How well do first-principles methods describe Mn(C4H4N2)2(SeCN)2 (C2/m)?

Volume: expt.: 13.11 Å³/atom (293 K, diffraction) | calculated: r²SCAN+rVV10 12.43 Å³/atom